Simulation summary

Ca3Ru2O7 (space group Cmc21)
functional: r2SCAN meta-GGA
formation energy: -2.26 eV/atom

orthorhombic Ga₂GeO₅ (space group #62)
functional: r2SCAN meta-GGA
volume: 11.9 Å³/atom

orthorhombic Ta₂SnO₆ (space group #62)
functional: r2SCAN meta-GGA
volume: 13.6 Å³/atom
experiment: Ta2SnO6 (Cc): volume = 12.85 Å³/atom (diffraction)

CaB2C2 (space group I4/mcm)
functional: r2SCAN+rVV10
density: 2.72 g/cm³
energy above competing phases: -80 meV/atom
cohesive energy: 6.49 eV/atom

MoSi2N4 (space group P63/mmc)
functional: r2SCAN meta-GGA
density: 4.73 g/cm³
energy above competing phases: -58 meV/atom
cohesive energy: 5.97 eV/atom

rhombohedral GaInI₃ (space group #148)
functional: r2SCAN+rVV10
calculated least direct gap: 1.82 eV

tetragonal NbGe₂ (space group #139), no spin
functional: r2SCAN meta-GGA
shear modulus: 123 GPa
Young's modulus: 290 GPa

tetragonal AgYOTe (space group #129)
functional: r2SCAN meta-GGA
shear modulus: 37 GPa
Young's modulus: 97 GPa

cubic AlSb (211) surface (space group #223)
functional: r2SCAN+rVV10
surface energy: 0.44 J/m2

triclinic ScY₆GdSi₈O₂₈ (space group #1)
functional: r2SCAN meta-GGA
remark: the magnetic order is undecided
magnetic moment: 0.16 μB/atom

monoclinic Sn₃Na₂ON₂ (space group #8)
functional: HSE06 hybrid DFT
calculated band gap: 1.63 eV

triclinic Zr₇AuSr₁₆O₃₂ (space group #2)
functional: r2SCAN0
formation energy: -3.21 eV/atom